At the HSE06 hybrid DFT level, TaRu5Al4 [P4/mmm] shows a min. optical phonon freq. at Γ (imag. as negative) of 69.66 cm⁻¹.
At the DFT-LDA level, ilmenite-type ZnSnO3 (under uniaxial strain of +3.6% in the [0001] direction, other dimensions fixed) shows a calculated band gap of 1.44 eV. Measurements on unstrained ZnSnO3 (R-3) find an optical gap of 3.7 eV (at an unstated temperature, by optical absorption).
According to optB86b-vdW, In5Ge [P2/m] has an average DOS within approximately ±0.4 eV of the Fermi level of 0.461 states/eV per atom.
At the rVV10 level, HfZrS2Te2 [Cm] (remark: without LO-TO splitting) shows a top zone-centre optical mode of 294 cm⁻¹.